{"compound": "diaspore (AlO(OH))", "space_group": "Pnma", "method": "r2SCANh", "elastic stiffness coefficient c33 [GPa]": 259, "elastic stiffness coefficient c44 [GPa]": 102, "elastic stiffness coefficient c66 [GPa]": 134}
{"compound": "chalcopyrite ZnGeP₂", "space_group": "I4̄2d", "method": "r2SCANh", "remark": "without LO-TO splitting", "top zone-centre optical mode [1/cm]": 403, "expt.": "highest zone-centre phonon = 399 cm⁻¹ (optical phonon spectroscopy)"}
{"compound": "chalcopyrite CuAlS₂", "system": "at the r2SCAN geometry", "method": "HISS", "calculated band gap [eV]": 3.63, "expt.": "band gap = 3.45 eV"}
{"compound": "Na₂SO₃", "space_group": "P3̄", "method": "DFT-r2SCAN", "cohesion energy [eV per atom]": 4.08, "expt.": "cohesive energy = 2364 kJ/mol (enthalpy of atomisation at 298 K)"}
{"compound": "MnPSe₃", "space_group": "R3̄", "method": "vdW-DF3-opt2", "remark": "in its own antiferromagnetic order", "net magnetization [μ_B/atom]": 0.00}
{"compound": "CaWO4", "space_group": "I41/a", "method": "DFT (LDA)", "remark": "the highest polar mode's", "long-wavelength transverse optical (TO) phonon frequency [1/cm]": 792}
{"compound": "AgAuTe4", "space_group": "P2/c", "method": "revTPSS", "B0 [GPa]": 35, "expt.": "bulk modulus = 41.1 GPa (low-pressure monoclinic P2/c, single crystal, 300 K, high-pressure XRD)"}
{"compound": "rock-salt TiN", "space_group": "Fm-3m", "method": "revPBE", "formation energy [eV per atom]": -1.55, "expt.": "formation enthalpy = -338 kJ/mol (rock-salt (B1), 293 K)"}
{"compound": "Sb5O7I", "space_group": "P21/c", "method": "DFT (LDA)", "formation energy [eV per atom]": -1.42}
{"compound": "Cs₂HgSn₃Se₈", "space_group": "P2₁2₁2₁", "system": "r2SCAN+rVV10 optimized structure", "method": "G0W0@r2SCAN", "calculated band gap [eV]": 2.26, "expt.": "band gap = 1.96 eV (orthorhombic)"}
{"compound": "Li(H2SeO3)(HSeO3)", "space_group": "Pc", "method": "BLYP", "remark": "it relaxed far from the starting structure", "volume [Å3/atom]": 13.5, "expt.": "volume = 10.82 Å³/atom (diffraction)"}
{"compound": "K2Si4O9", "space_group": "P63/m", "method": "MS2", "volume [Å3/atom]": 12.0, "expt.": "volume = 12.00 Å³/atom (diffraction)"}
{"compound": "CdCl2-type CoCl₂", "method": "DFT-HSE06", "ε_inf": 2.96}
{"compound": "yttrium gallium garnet (Y₃Ga₅O₁₂)", "method": "vdW-DF2", "calculated minimum vertical gap between the valence and conduction bands [eV]": 3.02, "expt.": "band gap = 6.6 eV (garnet, 298 K)"}
{"compound": "Cu₃CdTi₄O₁₂", "space_group": "Im3̄", "method": "r2SCAN, with HSE06's ε∞", "ε(0)": 231.0}
{"compound": "Li2GeO3", "space_group": "Cmc21", "method": "DFT-HSE06", "lattice constant a [angstrom]": 9.601, "b [angstrom]": 5.463, "lattice parameter c [angstrom]": 4.862, "expt.": "a = 9.634, b = 5.481, c = 4.843 Å (diffraction, on the paper's own axes)"}
{"compound": "skutterudite EuOs₄Sb₁₂", "method": "revPBE+D3", "longitudinal sound velocity [km s⁻¹]": 4.28, "transverse sound velocity vt [km s⁻¹]": 2.27, "Debye temperature [K]": 261, "expt.": "Debye temperature = 304 K (filled skutterudite, single crystal, calorimetric, with separate Einstein mode)"}
{"compound": "β-AgI", "method": "r2SCAN+rVV10, corrected for spin-orbit coupling", "formation energy [eV per atom]": -0.23, "expt.": "formation enthalpy = -62 kJ/mol (hexagonal, 298 K)"}
{"compound": "Ag₂GeS₃", "space_group": "Cmc2₁", "method": "DFT-PBEsol", "lattice constant a [angstrom]": 11.671, "b [angstrom]": 6.904, "lattice parameter c [angstrom]": 6.438, "expt.": "a = 11.791, b = 7.079, c = 6.344 Å (diffraction, on the paper's own axes)"}
{"compound": "Heusler Rh2MnGe", "space_group": "Fm-3m", "method": "PBE+D3", "formation energy [eV per atom]": -0.47}
{"compound": "Ni₃TeO₆", "space_group": "R3", "method": "MS2", "calculated band gap [eV]": 1.28, "expt.": "band gap = 2.6 eV (single crystal, optical transmittance)"}
{"compound": "LaIr2", "space_group": "Fd-3m", "method": "optB86b-vdW", "lattice constant a [angstrom]": 7.688, "expt.": "a = 7.688 Å (C15 Cu2Mg type)"}
{"compound": "EuB₆", "space_group": "Pm3̄m", "method": "DFT-PBEsol", "Eu spin moment [Bohr magnetons]": 6.61}
{"compound": "Cu2ZnSnS4", "space_group": "I-4", "method": "MS2", "lattice constant a [angstrom]": 5.422, "lattice parameter c [angstrom]": 10.849, "expt.": "a = 5.427 Å (tetragonal)"}